{"compound": "Sn2PbS3", "space_group": "P-3m1", "method": "PET-MAD-S 1.6 (machine-learned potential)", "volume [Å³/atom]": 25}
{"compound": "orthorhombic TiSiO4", "space_group": "Pmc21", "method": "PBEsol", "volume [Å³/atom]": 19}
{"compound": "α-quartz GeO2", "space_group": "P3121", "method": "PET-OMAD-S (machine-learned potential)", "volume [Å³/atom]": 14, "measured": "volume = 13.54 Å³/atom (298 K, diffraction)"}
{"compound": "orthorhombic In2GaAs2Sb", "space_group": "Imm2", "method": "PBEsol", "volume [Å³/atom]": 28}